## Sc4Bi2SeS (I-4m2)
r2SCAN meta-GGA results
volume: 23.3 Å^3/atom

## rock salt mercuric oxide, P = 12 GPa
r2SCAN meta-GGA results
volume: 13.5 Å^3/atom
observed: HgO (Imm2) at ambient pressure: volume = 16.13 Å³/atom (diffraction)

## orthorhombic LiAgAl<sub>2</sub>Sn<sub>2</sub>Se<sub>8</sub> (Imm2, orthorhombic)
DFT (PBEsol) results
volume: 23.3 Å^3/atom

## orthorhombic La<sub>3</sub>Li<sub>2</sub>Sn<sub>2</sub> (Immm, orthorhombic), (001)-plane biaxial strain: +1.2%
PET-MAD-S 1.6 (machine-learned potential) results
volume: 29.4 Å^3/atom

## rhombohedral ZrTiPd<sub>2</sub>Si<sub>2</sub> (R3m, rhombohedral), (11-20)-plane biaxial strain: +2.4%
DFT (PBEsol) results
volume: 17.8 Å^3/atom

## W5V3 (Cmmm)
MACE-MPA-0 (machine-learned potential) results
volume: 15.1 Å^3/atom

## Sb3S3O (P63/m)
SG4 results
volume: 23.1 Å^3/atom

## monoclinic TaNb<sub>2</sub>Se<sub>6</sub>H<sub>3</sub> (Cm, monoclinic), ordered Cm structure with 33% unlike-atom pairs
rVV10 results
volume: 17.4 Å^3/atom

## Ru2TiNiAl4 (P4mm)
HSEsol results
volume: 13.3 Å^3/atom

## hexagonal Cd<sub>2</sub>CoSn (P6<sub>3</sub>/mmc, hexagonal)
SevenNet-l3i5 (machine-learned potential) results
volume: 18.9 Å^3/atom

## Cu2AlBS4 (Aem2)
HSE06 hybrid DFT results
volume: 16.4 Å^3/atom

## tetragonal MgAgP (P4/nmm, tetragonal)
DFT (PBEsol) results
volume: 17.3 Å^3/atom

## TlSe-type indium monotelluride, (100)-plane biaxial strain: -2.4%
r2SCAN+SOC results
volume: 32.4 Å^3/atom
observed: unstrained InTe (Fm-3m): volume = 29.22 Å³/atom (diffraction)

## tetragonal calcium orthostannate (I4/mmm, tetragonal)
DFT (PBEsol) results
volume: 13.7 Å^3/atom
observed: Ca2SnO4 (Pbam): volume = 13.02 Å³/atom (diffraction)

## MnP-type PdSi (Pnma), at 4.5 GPa
DFT (PBEsol) results
volume: 14.2 Å^3/atom
observed: PdSi (Pnma) at ambient pressure: volume = 14.65 Å³/atom (diffraction)

## trigonal Ga<sub>4</sub>P<sub>2</sub>AsSb (P3m1, trigonal)
GFN1-xTB (tight binding) results
volume: 24.3 Å^3/atom

## Ta5Nb (P-3m1), -0.75% uniaxial strain along [0001]
SevenNet-l3i5 (machine-learned potential) results
volume: 18.3 Å^3/atom

## monoclinic InGa<sub>4</sub>N<sub>4</sub>Sb (Cm, monoclinic)
DFT (PBEsol) results
volume: 14.6 Å^3/atom

## tetragonal PuGa (I4/mmm, tetragonal)
r2SCAN meta-GGA results
volume: 22.2 Å^3/atom

## rhombohedral RuGaCl<sub>6</sub> (R-3, rhombohedral)
r2SCAN+D3(BJ) results
volume: 20.4 Å^3/atom

## orthorhombic MoPtGa (Cmmm, orthorhombic)
HSE06 hybrid DFT results
remark: doubtful: it relaxed to a cell whose proportions differ from the given one's by over 8%
volume: 15.1 Å^3/atom

## hexagonal Pd<sub>2</sub>AgCu<sub>2</sub>In (P-6m2, hexagonal), P = 12 GPa
r2SCAN meta-GGA results
volume: 14.1 Å^3/atom

## Hf2ZrTiO8 (Pm), +2% uniaxial strain along [001]
DFT (PBEsol) results
volume: 19.6 Å^3/atom

## monoclinic Ca<sub>5</sub>MgTe<sub>5</sub>S (Cm, monoclinic)
r2SCAN meta-GGA results
volume: 30.1 Å^3/atom

## rhombohedral KPrS<sub>2</sub> (R-3m, rhombohedral), (0001)-plane biaxial strain: -1.6%
SevenNet-l3i5 (machine-learned potential) results
volume: 28.2 Å^3/atom
observed: unstrained KPrS2 (R-3m): volume = 27.77 Å³/atom (302 K, diffraction)

## orthorhombic RbNaMgCdBi<sub>2</sub> (Pmm2, orthorhombic)
MACE-MPA-0 (machine-learned potential) results
volume: 34.8 Å^3/atom

## MgHg7O8 (Cm)
DFT (PBEsol) results
volume: 16.2 Å^3/atom

## rhombohedral ZnMn<sub>2</sub>TiO<sub>6</sub> (R3, rhombohedral)
DFT (PBEsol) results
volume: 9.9 Å^3/atom

## tetragonal TiCr<sub>5</sub>Ga<sub>2</sub> (P-4m2, tetragonal)
PET-OMat-S (machine-learned potential) results
volume: 12.7 Å^3/atom

## monoclinic C<sub>8</sub>H<sub>6</sub>Te<sub>2</sub> (P2<sub>1</sub>/c, monoclinic), P = 2 GPa
HSE06+D3 results
volume: 12.1 Å^3/atom

## Zn5CdS2Se4 (P1)
r2SCAN meta-GGA results
volume: 22.6 Å^3/atom

## tetragonal LaIrFeB<sub>2</sub> (I-4m2, tetragonal)
MACE-MPA-0 (machine-learned potential) results
volume: 14.7 Å^3/atom